tetragonal AgCuSc2Se4 (space group I-42m, tetragonal); HISS+SOC; calculated smallest direct gap 2.689 eV; m_h* (harmonic average over directions) 1.299 mₑ
rhombohedral ScInS3 (space group R3c, rhombohedral); HSE06; calculated smallest direct gap 2.706 eV
cubic ScAuSi (space group F-43m, cubic); MS2; calculated smallest direct gap 1.638 eV
rhombohedral PdPbF6 (space group R-3, rhombohedral); PBEsol; calculated smallest direct gap 1.862 eV
rhombohedral Mg3In2O6 (space group R3m, rhombohedral); HSE06; calculated smallest direct gap 3.159 eV
Zn2AlNO2 (space group Cmc21); r²SCAN+D3(BJ); calculated smallest direct gap 2.337 eV
rhombohedral RbBiTe2 (space group R-3m, rhombohedral); HSE06; calculated smallest direct gap 1.807 eV
trigonal RbMgScCl6 (space group P312, trigonal); TASK; calculated smallest direct gap 5.348 eV
rhombohedral CdInPSe (space group R3m, rhombohedral), -4.5% axial strain in the [0001] direction; HSE06; calculated smallest direct gap 1.169 eV
cubic LiNbOsSn (space group F-43m, cubic); LDA; calculated smallest direct gap 1.328 eV
rhombohedral MgSiO3 (space group R32, rhombohedral), under 6 GPa pressure; HSE06; calculated smallest direct gap 7.710 eV; vs experiment: MgSiO3 (enstatite, Pbca) at ambient pressure: band gap = 8.8 eV (300 K, normal-incidence specular reflectance)
NaRhS2 (space group R-3m); HSE06; calculated smallest direct gap 2.141 eV
monoclinic C4O6 (space group P2_1/c, monoclinic), under 8 GPa pressure; HISS; calculated smallest direct gap 5.707 eV
monoclinic Al2SSe2 (space group Cc, monoclinic), lattice parameters set to Ga2SSe2 values; HSE06; calculated smallest direct gap 3.681 eV
orthorhombic InAlAsSb (space group Pmm2, orthorhombic), -3.6% equibiaxial strain in (100); QSGW (remark: doubtful: the k-mesh, or the interpolation on it, may be too coarse); calculated smallest direct gap 1.119 eV
monoclinic In3AlN3As (space group Cm, monoclinic), lattice parameters set to In3AlN3P values; HSE06; calculated smallest direct gap 0.795 eV
Li2InBiCl6 (space group R-3); DD-RSH-CAM; calculated smallest direct gap 4.692 eV
Ga3B2As5 (space group Imm2); vdW-DF3-opt1; calculated smallest direct gap 0.666 eV
rhombohedral LiMgN3O6 (space group R3m, rhombohedral); r2SCAN; calculated smallest direct gap 2.704 eV
rock-salt PbSe (space group Fm-3m), +4.5% shear strain between [110] and [001]; LC-ωPBE; calculated smallest direct gap 4.231 eV; vs experiment: unstrained PbSe (rocksalt, Fm-3m): smallest direct gap = 0.29 eV (300 K)
orthorhombic In2Al2P3As (space group Amm2, orthorhombic), lattice parameters set to In2Al2P3Sb values; HSE06; calculated smallest direct gap 1.773 eV
monoclinic Ag2ZnSiSTe3 (space group Cm, monoclinic), lattice parameters set to Ag2CdSiSTe3 values; HSE06; calculated smallest direct gap 0.925 eV
trigonal SiP (space group P-3m1, trigonal), +1% equibiaxial strain in (0001); LDA; calculated smallest direct gap 1.577 eV; vs experiment: unstrained SiP (Cmc21): band gap = 1.71 eV
Cu2Al2SeSTe2 (space group C2), +3% uniaxial strain along [010], other dimensions held; r2SCAN; calculated smallest direct gap 1.124 eV